Calculated properties

compound  symmetry  functional  remark  result  lab value
MgAlCrO4  #115  r²SCAN+U  -  max. atomic moment 2.43 μ_B; J_s 0.00 T; magnetic energy difference ΔE = E_other − E_FM (lowest-energy other order) -28 meV per magnetic atom  -
CoI2 (cobaltous iodide)  #122  r²SCAN+rVV10 fit to orders, Monte Carlo  -  T_N (fit to magnetic configurations) 130 K  CoI2 (CdI2 type, P-3m1): Néel temperature 12 K
TlBaO2Br  #63  HSE06  -  calculated band gap E_g 2.41 eV  -
Cd  P-3m1  r2SCAN  -  V/N 23.1 Å3/atom  Cd (P63/mmc): volume 21.59 Å³/atom (diffraction)
KZnSb  P-6m2  r2SCAN  -  ΔE_f -0.51 eV/atom  -
L12 yttrium trialuminide  -  r2SCAN  -  V/N 19.1 Å3/atom  -
LiCaCrF6  P-31c  r2SCAN  -  ΔE_f -3.53 eV/atom  -
BiF3 (bismuth(III) fluoride)  #194  r2SCAN  -  ρ_calc 8.57 g/cc; signed distance to the hull of all other phases (positive above) 40 meV per atom; E_coh per atom 3.80 eV/atom  BiF3 (phase not stated): density 8.3 g/cm³, cohesive energy 3.47 eV per atom (heats of formation)
Sr3Bi2Fe2O9  #12  r²SCAN+U  -  calculated band gap E_g 0.00 eV  -
DyPd2Sb  #225  PBE  4f moments left out  net magnetic moment μ 0.00 μ_B/atom  -
V7O12  #2  r²SCAN+U  -  ρ_calc 4.77 g/cc  -
Pb2ReO4F3  #1  r²SCAN+rVV10  -  ΔE_f -2.11 eV/atom  -
BaCuSe2  #139  r2SCAN  -  ΔE_f -1.23 eV/atom  -
Li4CoMn3O8  C2/m  r²SCAN+U  the magnetic order is undecided  net magnetic moment μ 0.50 μ_B/atom  -
CsTlTe2  #140  r²SCAN+rVV10  -  ΔE_f -0.70 eV/atom  -
NiWN2  P-6m2  PBE  -  modulus of rigidity (G) 71 GPa; Young's modulus E 195 GPa  -
alpha-cristobalite SiO2  P41212  r2SCAN  -  modulus of rigidity (G) 43 GPa; Young's modulus E 65 GPa  shear modulus 39.1 GPa (low cristobalite), Young's modulus 65 GPa (low cristobalite, 296 K)
Sr2LuSbO6  C2/m  r2SCAN  -  optical dielectric constant calculated with r2SCAN 3.76  -
ilmenite-type manganese metastannate  #148  G0W0@HSE06  -  spin-conserving E_g^dir (G0W0/HSE06) 3.47 eV; exchange splitting of the conduction band minimum from G0W0 on top of HSE06 0.00 eV; HSE06+G0W0 band gap 3.40 eV; exchange splitting of the valence band maximum from G0W0 on top of HSE06 0.00 eV  -
TaReO6  #148  r2SCAN  -  ΔE_f -2.25 eV/atom  -
Li2ZnGeS4  I-4  HSE06  -  net magnetic moment μ 0.00 μ_B/atom  -
BiFeO3  Pcca  HSE06  -  max. atomic moment 3.78 μ_B; J_s 0.00 T; magnetic energy difference ΔE = E_other − E_FM (lowest-energy other order) -173 meV per magnetic atom  BiFeO3 (R3c): saturation magnetisation 0.0013 T (298 K, approximate, epitaxial film of an antiferromagnet); BiFeO3 (R3c): ordered moment 3.9 μB (for Fe, give or take 0.2, including the spin that spreads onto neighbouring oxygen, at 5 K, by inelastic neutron scattering, on a single crystal)
WO3  R-3c  r2SCAN  -  ρ_calc 7.37 g/cc; signed distance to the hull of all other phases (positive above) 40 meV per atom; E_coh per atom 6.40 eV/atom  WO3 (P21/c): cohesive energy 6.3217 eV per atom (standard enthalpy of atomisation at 298 K); WO3 (monoclinic, P21/c): density 7.2 g/cm³
CaAl2Si2-type BaCd2As2  #164  r2SCAN  -  ρ_calc 6.14 g/cc; signed distance to the hull of all other phases (positive above) -87 meV per atom; E_coh per atom 2.79 eV/atom  -
LuRu3B2  #191  r2SCAN  -  ΔE_f -0.51 eV/atom  -
InAlP2  Pmc21  r²SCANh  -  net magnetic moment μ 0.00 μ_B/atom  -
Au2Sc3F15  #2  r2SCAN  -  calculated direct band gap 2.77 eV  -
YCo5  #65  r2SCAN  -  net magnetic moment μ 1.33 μ_B/atom  YCo5 (P6/mmm): saturation moment per atom 1.35 μB
LaMnSi2  #63  PBE  -  net magnetic moment μ 0.47 μ_B/atom  net moment 0.45 μB/atom (extrapolated to infinite field, at 4.2 K, by magnetic measurements, on a polycrystal)
Bi2CoO2F4  #64  r²SCAN+rVV10  -  net magnetic moment μ 0.00 μ_B/atom  -
Sr2BC2N2(CN)  #36  r2SCAN  -  calculated direct band gap 1.74 eV  -
PbSnF6  #148  r2SCAN  -  ΔE_f -2.69 eV/atom  -